Calculated properties

Within revPBE, Zn3In2S6 in P3m1 is found to have an E_form of -0.6 eV atom⁻¹. BaMnO3 in P63mc was studied in vdW-DF3-opt2, where its E_form equals -2.5 eV atom⁻¹. KFeO2 in Pbca was studied in BEEF-vdW, with its ensemble's spread, where its E_form equals -1.6 eV atom⁻¹. Measurements on it find a formation enthalpy of -691 kJ/mol (298 K, thermochemical tables). Ti2AlN MAX phase was studied in r²SCAN+rVV10, where its E_form equals -1.3 eV atom⁻¹. Within MACE-MPA-0 (a learned potential that was trained on PBE), at its own relaxed structure and not DFT's, FeB-type YNi is found to have an E_form of -0.4 eV atom⁻¹. Within vdW-DF3-opt2, VOCl in Pmmn is found to have an E_form of -2.0 eV atom⁻¹. In experiments on it, the formation enthalpy is -607 kJ/mol (298 K). fluorite-type LaH2 was studied in DFT-HSE06, where its E_form equals -0.7 eV atom⁻¹. In experiments on it, the formation enthalpy is -49.6 kcal/mol (from dissociation pressures). EuIn2As2 in P6_3/mmc was studied in HSE06+D3, where its E_form equals -0.7 eV atom⁻¹. PbF2 in Fm-3m was studied in DFT-PBEsol, where its E_form equals -2.3 eV atom⁻¹. Measurements on it find a formation enthalpy of -676.13 kJ/mol, or -2.3359 eV/atom (beta). spinel HgCr2Se4 was studied in revTPSS, where its E_form equals -0.5 eV atom⁻¹. orthorhombic As2O5 was studied in revPBE+D3, where its E_form equals -1.0 eV atom⁻¹. In the lab, As2O5 (P212121) shows a formation enthalpy of -1.35 eV/atom (291 K). L21 Ni2ZrSn was studied in revPBE, where its E_form equals -0.5 eV atom⁻¹. vacancy-ordered double perovskite Cs2SnBr6 in Fm-3m was studied in RPBE, where its E_form equals -1.3 eV atom⁻¹. Within BLYP, defect chalcopyrite HgIn2Se4 is found to have an E_form of -0.4 eV atom⁻¹. Within rev-vdW-DF2, Rb2TeI6 in Fm-3m is found to have an E_form of -0.8 eV atom⁻¹. Within DFT (LDA), BaZnF4 in Cmc2_1 is found to have an E_form of -3.3 eV atom⁻¹.